Simulation summary

We ran PBEsol on tetragonal Pb₃PdBa [#107] and found that its lowest optical phonon at the zone centre (negative if imaginary) is 44.53 cm⁻¹.

When LuSb2O4Cl [P4/mmm] is calculated with PBEsol, the hole mass (harmonic mean over directions) is 0.742 m_e, the shear modulus (Hill average) is 49.18 GPa, the Young's modulus (Hill average) is 124.7 GPa, the elastic constant C11 is 199.8 GPa and the elastic constant C12 is 114.0 GPa.

When Pb2CdSn2S5 [R3m] is calculated with r2SCAN, the lattice constant a is 4.110 Å, the lattice constant c is 50.26 Å, the density is 6.265 g/cm³ and the mean distance to the nearest neighbour is 2.876 Å.

When hexagonal NbWCd₂N₄ [#187] is calculated with LDA, the density of states within about 0.2 eV of the Fermi level is 0.344 states/eV per atom.

When CuGaTe2 [P-4m2] is calculated with WC, the reflectance at 589 nm is 32.80 %, the refractive index at 589 nm is 3.393, the extinction coefficient at 589 nm is 0.948, the refractive index at 193 nm is 1.323 and the extinction coefficient at 193 nm is 2.369. As measured, CuGaTe2 (I-42d) has a refractive index of 2.83 (at 2480 nm).

When triclinic C₂BrNO [#2] (on the lattice of C2ClNO) is calculated with r²SCAN50, the calculated smallest direct gap is 6.768 eV.

We ran LDA on Rh7Co [I4/mmm] and found that its net moment is 0.00 μB/atom.

When monoclinic Hf₂TeSeH₂Br₂ [#6] is calculated with r²SCAN+D3(BJ) (remark: doubtful), the mean electron mass is 0.58 m_e.

When tetragonal Mo₄Ta₃Hf [#123] is calculated with r2SCAN, the lattice constant a is 4.577 Å, the lattice constant c is 6.491 Å, the density is 13.49 g/cm³ and the mean distance to the nearest neighbour is 2.797 Å.

We ran rigid-ion Morse (force field) on orthorhombic TiAl₂O₅ [#58] (+3% biaxial strain in the (010) plane) and found that its volume is 12.0 Å³/atom.

We ran PBEsol on a two-dimensional (2D) nanosheet of BiOCl and found that its ionization energy is 7.31 eV.

We ran PBEsol on hexagonal ScLa₃Sb₅ [#193] and found that its volume is 27.4 Å³/atom.

We ran PBEsol on trigonal RaP₂O₆ [#162] (on the lattice of RaAs2O6) and found that its calculated smallest direct gap is 3.517 eV.

When tetragonal BiRb₂CsO₄ [#121] is calculated with r2SCAN, the volume is 24.9 Å³/atom.

We ran WC on trigonal AlNiTlF₆ [#149] (+3.6% biaxial strain in the (0001) plane) and found that its net moment is 0.22 μB/atom.

We ran vdW-DF3-opt1 on triclinic Au₂VNb₃ [#1] and found that its density of states within about 0.2 eV of the Fermi level is 0.693 states/eV per atom.

When tetragonal AuCoCaSi₂ [#119] is calculated with PBEsol+DMFT, the largest lasting moment of a d shell in the paramagnet is 0.663 μB, the largest instantaneous moment of a d shell is 1.478 μB and the mass enhancement of the quasiparticles is 1.996.

We ran r²SCAN+SOC on orthorhombic SnPdNi₂ [#40] (at 4 GPa) and found that its density of states within about 0.2 eV of the Fermi level is 0.491 states/eV per atom.

We ran LAK on trigonal Au₄Ba₃Sr [#156] and found that its density of states within about 0.2 eV of the Fermi level is 0.557 states/eV per atom.

We ran r2SCAN on monoclinic ScRbI₄O₁₂ [#5] and found that its mean electron mass is 1.30 m_e.

When hexagonal Pd₆NbTa [#187] (+2% biaxial strain in the (11-20) plane, other dimensions held) is calculated with r2SCAN, the density of states within about 0.2 eV of the Fermi level is 0.496 states/eV per atom and the mean in-plane stress, positive in tension is 8.999 GPa.

When rhombohedral AgBC₄PN₃ [#160] (+2.4% uniaxial strain along [11-20]) is calculated with HSE06, the calculated smallest direct gap is 5.208 eV, the energy relative to the unstrained cell is 0.435 meV/atom and the uniaxial stress, positive in tension is 0.346 GPa.

When hexagonal Al₂MgB₆ [#191] is calculated with HSE06, the bulk modulus is 190 GPa.

We ran r²SCAN+rVV10 on monoclinic TiWZr₂Te₈ [#12] (-4.5% biaxial strain in the (100) plane, other dimensions held) and found that its density of states within about 0.4 eV of the Fermi level is 0.506 states/eV per atom, its energy relative to the unstrained cell is 43.68 meV/atom and its mean in-plane stress, positive in tension is -5.907 GPa.

We ran rev-vdW-DF2 on orthorhombic NaHSe [#40] and found that its density is 2.526 g/cm³, its mean distance to the nearest neighbour is 1.973 Å, its lattice constant a is 7.893 Å, its lattice constant b is 7.362 Å, its lattice constant c is 4.660 Å and its shortest distance from Na to another atom is 2.935 Å.

We ran LAK on cubic Ir₃W [#221] and found that its volume is 14.8 Å³/atom. As measured, Ir3W (P63/mmc) has a volume of 14.35 Å³/atom (diffraction).

We ran PBEsol on monoclinic Sn₂MoHfS₈ [#12] (+0.8% biaxial strain in the (001) plane) and found that its density of states within about 0.4 eV of the Fermi level is 0.455 states/eV per atom, its energy relative to the unstrained cell is 0.674 meV/atom and its mean in-plane stress, positive in tension is 0.674 GPa.

When triclinic C₂₂H₂F₁₀O₂Se₃ [#2] is calculated with optB86b-vdW (remark: doubtful), the mean electron mass is 7.78 m_e.

When monoclinic Au₂TiHf [#12] (+3.6% uniaxial strain along [100]) is calculated with r2SCAN, the net moment is 0.41 μB/atom.

When HfSn4Se10 [P-3m1] (+0.5% biaxial strain in the (0001) plane) is calculated with LDA, the calculated smallest direct gap is 0.875 eV.

When Hf2IrPdSi2 [P21/c] is calculated with r2SCAN, the density of states within about 0.4 eV of the Fermi level is 0.420 states/eV per atom.

When trigonal ZnSb₂O₆ [#162] is calculated with PET-OMat-S (machine-learned potential), the bulk modulus is 119 GPa.